Experimentally, CdSe (P63mc) has a volume of 28.05 Å³/atom (diffraction). According to DFT (r2SCAN), wurtzite CdSe (space group P6₃mc) has a cell volume per atom of 28.9 Å^3/atom. At the DFT (LDA) level, NiPtPd8Bi2 (space group C2/m) (at 4.5 GPa) shows a density of electronic states g(E) within roughly 0.4 eV on either side of the Fermi level of 0.878 states/eV per atom. At the SOGGA11 level, YZrCu₂Al₂ (space group P6̄m2) shows a cell volume per atom of 19.4 Å^3/atom. At the DFT-PBEsol level, Li2MgZnH6 (space group R3) shows an enthalpy of formation of -0.18 eV per atom. At the DFT (r2SCAN) level, AlPS₂Se₂ (space group P1) shows a density of 3.118 g/cm3, an avg. NN distance rNN of 2.148 Å, a cell length a of 5.769 Å, a cell parameter along the b axis of 5.779 Å, a cell length c of 5.953 Å and an average Al-site bond length (4 nearest neighbors) of 2.343 Å. At the r²SCAN+rVV10 level, AlSiTe₃ (space group C2/m) ((001) biaxial strain, ε = +0.5%) shows a cell volume per atom of 29.5 Å^3/atom. According to DFT-PBEsol, Na₂Au₂SnPbO₄ (space group C2) (remark: doubtful) has an average electronic part of the relative permittivity of 9.439 and a static refractive index n(0) averaged over directions of 3.072. At the HSEsol level, Li₂IrSb (space group F4̄3m) (remark: without LO-TO splitting) shows a highest optical phonon frequency at Γ of 409 cm-1.